DFT results

zinc-blende BeS (#216), under biaxial strain of +2% in the (111) plane by GAM -> atomic volume 15 Å³ per atom
K2Cd2OSe2 (C2/m), -3% biaxial strain in the (010) plane by r2SCAN -> lowest Γ-point phonon frequency excluding acoustic modes (imaginary reported as negative) 66.65 cm-1
Ba<sub>4</sub>Tl<sub>3</sub>InBi<sub>2</sub>As<sub>2</sub> (#8) by PBEsol -> average distance between As and its 6 nearest neighbours 3.097 Å, average distance between Bi and its 6 nearest neighbours 3.252 Å
Nb<sub>3</sub>Sb (#223), under biaxial strain of +1.2% in the (110) plane by r2SCAN+SOC -> atomic volume 19 Å³ per atom [observed: unstrained Nb3Sb (Pm-3n): volume = 18.19 Å³/atom (diffraction)]
CsLi2BiBr6 (R-3) by r2SCAN (remark: without LO-TO splitting) -> top zone-centre optical mode 246 cm-1
ScPdCuSn (#216) by r2SCAN+SOC -> atomic volume 17 Å³ per atom
HgScAu<sub>2</sub>Si<sub>2</sub> (#187), under biaxial strain of +1.5% in the (0001) plane by r2SCAN (remark: without LO-TO splitting) -> top zone-centre optical mode 310 cm-1
YGaAs<sub>2</sub> (#115) by r2SCAN -> harmonic average of the effective mass of holes over crystal directions 0.645 m₀
C15 ZrCo2 (Fd-3m), +1.6% uniaxial strain along [001] by HISS -> calculated band gap 0.0 eV
InGaY<sub>4</sub>As<sub>6</sub> (#8) by r2SCAN -> crystal density 4.783 g/cm^3, average nearest-neighbor distance ⟨d<sub>NN</sub>⟩ 2.658 Å, lattice parameter a 14.60 Å, b lattice parameter 4.519 Å, c lattice constant 10.42 Å, β angle of the conventional unit cell 90.59 °
ZrAgInSn (Pmmm) by OFR2 -> electronic density of states near the Fermi level (within about 0.2 eV) 0.360 states/eV per atom, average Fermi velocity 6.247 10⁵ m/s
Li<sub>2</sub>MgCdSb<sub>2</sub> (#115) by SG4 -> calculated band gap 0.9 eV